DFT results

Calculations on ScGaAlN₃ [P3m1] with MACE-MPA-0 (machine-learned potential) yield a volume per atom of 10 Å3/atom. In the lab, unstrained Mg2Si (Fm-3m) shows a volume of 21.34 Å³/atom (diffraction). Calculations on Mg₂Si (dimagnesium silicide) [Fm3̄m] (-2.4% uniaxial strain along [111]) with DFT-PBE yield a volume per atom of 21 Å3/atom. With DFT-r2SCAN, we obtain for ordered Ta₀.₂₅Nb₀.₇₅ [P4/mmm] a volume per atom of 18 Å3/atom. In experiments on InP (F-43m), the volume is 25.27 Å³/atom (diffraction). Calculations on zincblende indium(III) phosphide with Vashishta (force field) yield a volume per atom of 25 Å3/atom. As measured, BaTiO3 (R3m) at ambient pressure has a volume of 12.83 Å³/atom (diffraction). Calculations on rhombohedral barium titanium oxide (at 7.5 GPa) with DFT-PBEsol yield a volume per atom of 12 Å3/atom. Calculations on L11 PtCu [R-3m] with DFT-PBEsol yield a volume per atom of 13 Å3/atom. Experimentally, CaF2 (Fm-3m) has a volume of 13.59 Å³/atom (298 K, diffraction). Calculations on CaF₂ (calcium difluoride) [Fm3̄m] with DFT-PBE yield a volume per atom of 14 Å3/atom. Calculations on TaNbN [P4/nmm] with RPBE yield a volume per atom of 13 Å3/atom. In experiments on SrO (Fm-3m) at ambient pressure, the volume is 17.18 Å³/atom (diffraction). Calculations on rocksalt strontia [Fm3̄m] (at 3 GPa) with DFT-PBEsol yield a volume per atom of 16 Å3/atom. Calculations on Pb₂CdS₂Se [P3̄m1] with PET-OMAD-S (machine-learned potential) yield a volume per atom of 24 Å3/atom. In the lab, ZnTe (F-43m) shows a volume of 28.22 Å³/atom (diffraction). With DFT-PBE, we obtain for sphalerite zinc telluride a volume per atom of 30 Å3/atom. As measured, MoB (I41/amd) has a volume of 10.23 Å³/atom (diffraction). With DFT-r2SCAN, we obtain for MoB [P-6m2] a volume per atom of 11 Å3/atom. With PET-OMat-S (machine-learned potential), we obtain for β1-Cu₃Al a volume per atom of 12 Å3/atom. Experimentally, unstrained PdCu (Pm-3m) has a volume of 13.34 Å³/atom (diffraction). Calculations on B2 PdCu [Pm3̄m] (-1.2% biaxial strain in the (001) plane) with MEAM (force field) yield a volume per atom of 13 Å3/atom. In experiments on SrSi (Cmcm), the volume is 27.64 Å³/atom (diffraction). With DFT-PBE, we obtain for SrSi [Cmcm] a volume per atom of 28 Å3/atom. With DFT-r2SCAN, we obtain for HfZr₂CN₂ [P3m1] a volume per atom of 12 Å3/atom. With DFT-PBEsol, we obtain for Ba₃PbSe₄ [Pm3̄m] a volume per atom of 34 Å3/atom. Measurements on NaBr (Fm-3m) at ambient pressure find a volume of 26.64 Å³/atom (diffraction). With PBEsol+D3(BJ), we obtain for B1 sodium bromide (at 1.5 GPa) a volume per atom of 23 Å3/atom. Calculations on La₄P₃Te [Pm3̄m] with PET-OMAD-S (machine-learned potential) yield a volume per atom of 28 Å3/atom. With DFT-PBEsol, we obtain for WSi3C4 [P3m1] a volume per atom of 11 Å3/atom. Calculations on LiBaBi [P6₃/mmc] with DFT (LDA) yield a volume per atom of 31 Å3/atom. Experimentally, K3Sb (Fm-3m) has a volume of 38.29 Å³/atom (diffraction). With DFT-PBEsol, we obtain for cubic tripotassium antimonide a volume per atom of 37 Å3/atom. Calculations on half-Heusler LuPtSb [F4̄3m] with DFT-PBEsol yield a volume per atom of 22 Å3/atom. With DFT-r2SCAN, we obtain for Hf₂TiC₂N [P3̄m1] a volume per atom of 11 Å3/atom. Calculations on HfTaN₂ [P6̄m2] with DFT-r2SCAN yield a volume per atom of 11 Å3/atom. Calculations on LaIn₂ [P6₃/mmc] with DFT-PBEsol yield a volume per atom of 27 Å3/atom. When SiO2 (Cc) is measured, the volume is 14.65 Å³/atom (diffraction). With DFT-PBE, we obtain for SiO₂ (silicon dioxide) [Cc] a volume per atom of 15 Å3/atom. With PET-OMAD-S (machine-learned potential), we obtain for RhCuAl₂ [Fm3̄m] a volume per atom of 13 Å3/atom. Experiment gives MgH2O2 (P-3m1) a volume of 8.15 Å³/atom (diffraction). With PBE+D3(BJ), we obtain for brucite MgH₂O₂ a volume per atom of 8 Å3/atom. Calculations on Zr3TiN4 [Cmmm] with PET-OMat-S (machine-learned potential) yield a volume per atom of 12 Å3/atom. With DFT-PBEsol, we obtain for Hf₄Ni₄SnGe₃ [P4̄3m] a volume per atom of 17 Å3/atom. With PET-MAD-S 1.6 (machine-learned potential), we obtain for B3 aluminium phosphide (-4.5% biaxial strain in the (001) plane) a volume per atom of 19 Å3/atom.